DFT results

wurtzite lithium chloride | PW91 | calculated band gap: 6.06 eV; vs measured: LiCl (Fm-3m): band gap 9.4 eV
purple plague (AuAl2), at 8 gigapascals | GGA-PBEsol | volume per atom: 17.0 Å3/atom; vs measured: AuAl2 (Fm-3m) at ambient pressure: volume 18.00 Å³/atom (diffraction)
Zr3HfO8 [P4/mmm], at 6 GPa | r²SCAN | mh* (harmonic average over directions): 0.716 m_e
HO2Ta [P4/mmm] | GGA-PBEsol | ΔHf: -1.79 eV per atom
chalcopyrite zinc tin arsenide [I-42d] | GGA-PBEsol | volume per atom: 25.1 Å3/atom; vs measured: volume 25.04 Å³/atom (diffraction)
Ca5O12V3 [P-1] | r²SCAN | max. atomic spin moment ms: 0.920 Bohr magnetons
MoN4TaW2 [P3m1] | GGA-PBEsol | volume per atom: 11.9 Å3/atom
BiCe2O2 [I4/mmm], biaxial ε∥ = +3%, (100) plane | GGA-PBEsol | spin polarization near EF: 90.24 % | max. atomic spin moment ms: 0.623 Bohr magnetons | ΔE vs. the undeformed cell: 11.56 meV atom⁻¹ | avg. in-plane stress (+ = tension): 3.137 GPa
GaHg2Ni3 [P4/mmm] | GGA-PBE | lowest zone-center optical phonon frequency (negative if imaginary): 59.44 cm^-1
InN3Sc2 [Immm] | PET-MAD-S 1.6 (machine-learned potential) | ΔHf: -1.45 eV per atom
hexagonal Ni2In [P63/mmc] | GGA-PBE (remark: doubtful) | average DOS within approximately ±0.2 eV of the Fermi level: 0.659 states/eV per atom
B2HfV [Pmn21] | PET-OMAD-S (machine-learned potential) | bulk modulus K: 211 GPa